Simulation summary

## orthorhombic PtNi3Al4 (space group Cmmm, orthorhombic)
GGA-PBEsol results
remark: without LO-TO splitting
ω_max(Γ): 388 1/cm

## Co3Ag2Ni3 (space group P3m1)
EAM (force field) results
average volume per atom: 12.8 Å3/atom

## NaSnAlF6 (space group P1)
GGA-PBEsol results
average volume per atom: 14.4 Å3/atom

## Cs2PbCl2At2 (space group I4/mmm), at 6 GPa
PET-MAD-S 1.6 (machine-learned potential) results
lowest q = 0 optical phonon frequency ν_opt (minus sign if imaginary): 25.35 1/cm

## tetragonal PdPt4Ag4 (space group I4/mmm, tetragonal)
SG4 results
theoretical band-gap energy: 0.00 eV

## rhombohedral Sn3Ge3Pb2 (space group R3m, rhombohedral)
r²SCAN results
lowest q = 0 optical phonon frequency ν_opt (minus sign if imaginary): 27.01 1/cm

## monoclinic Ca6Se3S2 (space group C2/m, monoclinic)
DFT-LDA results
average volume per atom: 25.3 Å3/atom

## tetragonal AuBiO4 (space group I-4, tetragonal)
mBJ results
theoretical minimum direct band gap: 2.005 eV

## hexagonal CaCuSb (space group P63/mmc, hexagonal)
GGA-PBEsol results
average volume per atom: 22.5 Å3/atom
experiment: volume 23.29 Å³/atom (diffraction)

## cubic silicon(IV) fluoride (space group I-43m, cubic)
PBEsol+D3(BJ) results
average volume per atom: 15.5 Å3/atom
experiment: volume 15.83 Å³/atom (diffraction)

## hexagonal KAuCl2 (space group P63/mmc, hexagonal)
HISS+SOC results
theoretical band-gap energy: 5.38 eV

## orthorhombic Sr2Mg3O5 (space group Immm, orthorhombic), uniaxial strain ∥ [001]: -0.8%
rigid-ion Morse (force field) results
lowest q = 0 optical phonon frequency ν_opt (minus sign if imaginary): 57.08 1/cm

## orthorhombic Ge2SiC (space group Pmm2, orthorhombic), ε_biax = +3% in the (001) plane, all other strains zero
HSE results
DOS within ~0.2 eV of E_F: 0.189 states/eV per atom
Fermi velocity averaged over the Fermi surface: 9.518 10⁵ m/s

## hexagonal Sc3Os3Ge2Si (space group P-62m, hexagonal)
r²SCAN results
theoretical density: 10.34 g/cm3
average nearest-neighbour interatomic distance: 2.570 angstrom
lattice parameter along the a axis: 6.965 angstrom
c lattice constant: 3.359 angstrom
average distance from the Os site to its 12 nearest neighbors: 2.827 angstrom

## rhombohedral Sn5S2Se2Te (space group R3m, rhombohedral)
HSE results
theoretical band-gap energy: 0.33 eV

## tetragonal aluminium monoxycarbide (space group I-42d, tetragonal)
GGA-PBEsol results
lowest q = 0 optical phonon frequency ν_opt (minus sign if imaginary): 265.2 1/cm
average high-frequency dielectric constant: 5.718
average lattice thermal conductivity at 300 K: 43.11 W/m-K
κ_ph(300 K) perpendicular to the c axis: 40.89 W/m-K
lattice thermal conductivity in the c direction at 300 K: 47.54 W/m-K
average lattice thermal conductivity of the isotopically pure crystal at 300 K: 43.17 W/m-K

## orthorhombic LaAuSe2 (space group Pnnm, orthorhombic)
r²SCAN results
theoretical band-gap energy: 1.89 eV

## rhombohedral CsKSe (space group R-3m, rhombohedral)
GGA-PBEsol results
electron effective mass: 0.32 m_e

## trigonal Pb2SnSSe2 (space group P-3m1, trigonal), biaxially strained by +2% in the (10-10) plane
GGA-PBEsol results
average volume per atom: 27.3 Å3/atom

## ZrTi4HfN6 (space group P3m1)
GGA-PBEsol results
room-temperature resistivity: 18.7 micro-ohm cm

## Rb2CsNbO4 (space group I-42m)
GGA-PBEsol results
static ε_r: 7.8

## orthorhombic Cd3Se2Te (space group C222, orthorhombic)
mTASK results
theoretical minimum direct band gap: 1.997 eV

## monoclinic Cs2LaBiS4 (space group P2/m, monoclinic)
HSE results
theoretical minimum direct band gap: 2.792 eV

## Sc4Cu3Ag (space group Im-3m)
GGA-PBEsol results
average volume per atom: 17.4 Å3/atom